DFT results

## antifluorite dilithium sulfide
CHGNet 0.3.0+D3(BJ) (machine-learned potential) results
atomic volume: 14.2 Å3/atom
lab value: volume 15.62 Å³/atom (diffraction)

## TaMnRuAl (F-43m), -0.5% biaxial strain in the (001) plane
GGA-PBE results
atomic volume: 14.2 Å3/atom

## trigonal ordered ZnS0.875Se0.125 (P3m1), 15 GPa
GGA-PBEsol results
atomic volume: 17.0 Å3/atom

## monoclinic FeNi2RuSi4 (Pm), 6 GPa
MACE-MPA-0 (machine-learned potential) results
atomic volume: 12.1 Å3/atom